Simulation summary

HfZrO4 (P-4m2), +1% uniaxial strain along [110] by PET-OMat-S+D3(BJ) (machine-learned potential) => ΔE vs. the undeformed cell 1.457 meV/atom, uniaxial normal stress (compression negative) 4.208 GPa
SiO2 (Ima2), +0.75% biaxial strain in the (100) plane by r2SCAN => atomic volume 18.0 Å³ per atom; vs experiment: unstrained SiO2 (P3221): volume 13.03 Å³/atom (diffraction)
Sr2MgWO6 (I4/m) by PET-OMAD-S (machine-learned potential) => atomic volume 12.3 Å³ per atom
Mo6PtAl (Pm-3), +1.6% biaxial strain in the (110) plane, other dimensions held by PBEsol (remark: doubtful) => electronic DOS in a window of about ±0.2 eV centered on the Fermi energy 0.624 states/eV per atom